Simulation summary

niobium boride (Nb2B3) (Cmcm, no. 63)
functional: DFT (r2SCAN)
V/N: 10.1 Å³ per atom

TiW(PO4)3 (R3c)
functional: r²SCAN+U
V/N: 13.6 Å³ per atom

ordered Ta0.2Nb0.8C (Immm, no. 71)
functional: DFT (r2SCAN)
V/N: 11.2 Å³ per atom

Ti6O7N3 (Cm, no. 8)
functional: DFT (r2SCAN)
V/N: 11.3 Å³ per atom

strontium magnesium telluride (SrMgTe2) (Pnma, no. 62)
functional: r²SCAN+rVV10
V/N: 32.3 Å³ per atom

barium platinum arsenide (BaPtAs2) (Cmcm, no. 63)
functional: DFT (r2SCAN)
V/N: 23.5 Å³ per atom

Zr-Fe-Ni compound Zr2Fe3Ni (R-3m, no. 166)
functional: DFT (r2SCAN)
V/N: 14.5 Å³ per atom

ordered CsAcTa1.5Nb0.5O7 (P4mm, no. 99)
functional: DFT (r2SCAN)
V/N: 16.1 Å³ per atom

Ca12Te4O25 (P1, no. 1)
functional: DFT (r2SCAN)
V/N: 13.9 Å³ per atom

strontium bismuth oxide (SrBi2O4) (C2/m, no. 12)
functional: r²SCAN+rVV10
V/N: 17.8 Å³ per atom

GaAs3O9 (Cc, no. 9)
functional: DFT (r2SCAN)
V/N: 13.3 Å³ per atom

BaIn4O7 (C2/c)
functional: DFT (r2SCAN)
V/N: 18.8 Å³ per atom

Ba4As2Br (R-3m, no. 166)
functional: r²SCAN+rVV10
V/N: 44.5 Å³ per atom

Li-Fe-Ir compound LiFe3Ir4 (P4/mmm, no. 123)
functional: DFT (r2SCAN)
V/N: 13.0 Å³ per atom

Ta-Fe-Os-Al compound Ta2FeOsAl2 (Cmcm, no. 63)
functional: DFT (r2SCAN)
V/N: 14.9 Å³ per atom

nickel iridium phosphide (NiIrP6) (C2/m, no. 12)
functional: DFT (r2SCAN)
V/N: 15.6 Å³ per atom

Li-Pd-Be compound Li2Pd2Be (I4/mmm, no. 139)
functional: DFT (r2SCAN)
V/N: 13.4 Å³ per atom

Rh-In compound Rh5In6 (Immm, no. 71)
functional: DFT (r2SCAN)
V/N: 17.6 Å³ per atom

cerium tantalum niobium carbide (CeTaNb2C4) (R-3m, no. 166)
functional: DFT (r2SCAN)
V/N: 12.3 Å³ per atom

Ba12TiO8(O2)6 (I4/mmm)
functional: DFT (r2SCAN)
V/N: 17.7 Å³ per atom

V48Ga15BC15N (P1, no. 1)
functional: DFT (r2SCAN)
V/N: 11.8 Å³ per atom

titanium tantalum tungsten nitride (Ti2Ta3W2N8) (P-6m2, no. 187)
functional: DFT (r2SCAN)
V/N: 10.1 Å³ per atom

zirconium sulfide (Zr3S4) (Cmmm, no. 65)
functional: r²SCAN+rVV10
V/N: 19.5 Å³ per atom

sodium gadolinium iodide (NaGdI4) (P2/m, no. 10)
functional: DFT (r2SCAN)
V/N: 42.0 Å³ per atom

NaHf7Si7Te7 (C2/c, no. 15)
functional: DFT (r2SCAN)
V/N: 24.9 Å³ per atom

Ag4MgCd8In3Se15I (Pm, no. 6)
functional: HSEsol
V/N: 27.9 Å³ per atom

MgSi2B12 (Imma, no. 74)
functional: DFT (r2SCAN)
V/N: 9.3 Å³ per atom
experimental value: MgSi2B12 (Pnma): volume 9.35 Å³/atom (diffraction)

half-Heusler LuAuSn
functional: DFT (r2SCAN)
V/N: 24.1 Å³ per atom
experimental value: volume 23.58 Å³/atom (diffraction)

potassium gallium vanadium oxide (K3GaV2O8) (C2, no. 5)
functional: DFT (r2SCAN)
V/N: 15.9 Å³ per atom

BiAu4Sb4P7F48 (P1, no. 1)
functional: HSE06+D3
V/N: 16.5 Å³ per atom

Mg7Sc14Ti2Te28Se4 (Cm)
functional: r²SCAN+rVV10
V/N: 30.4 Å³ per atom

GeS2 (I-42d, no. 122)
functional: hybrid DFT (HSE06)
V/N: 85.3 Å³ per atom
experimental value: GeS2 (P21/c): volume 25.78 Å³/atom (diffraction)